Crystal	Symmetry	Case	Method	Remark	Volume [Å³ per atom]	experiment
LaNiGe	P4/nmm	-	vdW-DF3-opt1	-	20.2	-
Co3RhSi8	P422	-	DFT-r2SCAN	-	12.4	-
Sn2Si3	Imm2	-	optB88-vdW	-	26.4	-
HfSnPtSe6	R3	-1.2% biaxial strain in the (0001) plane	rVV10	-	25.2	-
ilmenite-type MgGeO₃	-	-	optPBE-vdW	-	10.1	volume 9.67 Å³/atom (diffraction)
AlBN₂	Pm, No. 6	+3.6% biaxial strain in the (100) plane	rev-vdW-DF2	-	10.0	-
HP1-SiS2	P21/c	at 2 GPa	HSE06+D3	-	21.4	SiS2 (I-42d) at ambient pressure: volume 21.34 Å³/atom (diffraction)
C3BrN	P21/m	at 2 GPa	PET-MAD-S 1.6+D3(BJ) (machine-learned potential)	-	16.4	-
TaNb₃V₄Al₄	Pmm2, No. 25	+1% biaxial strain in the (001) plane	DFT-PBEsol	-	15.4	-
MgCdGe₂P₃As	P1, No. 1	-	DFT-PBEsol	-	22.7	-
YAlO₃	P2₁/m, No. 11	-	optB88-vdW	-	13.8	YAlO3 (P63/mmc): volume 12.34 Å³/atom (diffraction)
CsKSb₂SSe₃	P1, No. 1	-	LAK	-	37.4	-
Rh₄NiAu	P4/mmm, No. 123	-	DFT-r2SCAN	-	13.9	-
Tl₂HSI	P4mm, No. 99	-	DFT-PBEsol	-	27.9	-
TiCuAl₂	P4/mmm, No. 123	-	EAM (force field)	doubtful: it relaxed to a cell whose proportions differ from the given one's by over 8%	15.8	-
BaMgAsBr	P4/nmm, No. 129	+2% biaxial strain in the (110) plane	DFT-r2SCAN	-	30.4	-
Sr4MgCdP2As2	Pm	-	SevenNet-l3i5 (machine-learned potential)	-	28.7	-
Nb2N	R-3m	at 8 GPa	DFT-PBEsol	-	13.0	-
spinel In₅AgS₈	-	-	DFT-PBEsol	-	22.6	-
InBi	P4/nmm	-	r2SCAN+D3(BJ)	-	30.6	volume 29.88 Å³/atom (diffraction)
NaLiAu₂Pb₂Te₄	P2, No. 3	-2% uniaxial strain along [100]	DFT-PBEsol	-	29.2	-
CsRb₂Bi	Fm-3m, No. 225	-	MS2	-	47.0	-
Li₂O	P4₂/mnm, No. 136	-2.4% biaxial strain in the (110) plane	DFT-r2SCAN	-	8.9	unstrained Li2O (Fm-3m): volume 8.22 Å³/atom (diffraction)
VInO2	R-3m	-	DFT-PBEsol	-	12.9	-